DFT results

AM05 run on rhombohedral PtNiF6 (R-3, rhombohedral) finished: mean atomic volume = 12.2 A^3/atom [experimental value: volume = 12.00 Å³/atom (diffraction)]
HSE06+D3(BJ) run on monoclinic C2Cl4S2 (P21/c, monoclinic) finished: mean atomic volume = 22.1 A^3/atom
r²SCAN run on tetragonal CoCu2I4 (I-42m, tetragonal) finished: mean atomic volume = 30.9 A^3/atom
r²SCAN run on orthorhombic ZnHgMg2Te4 (Pmm2, orthorhombic), under biaxial strain of +1.6% in the (100) plane finished: mean atomic volume = 33.5 A^3/atom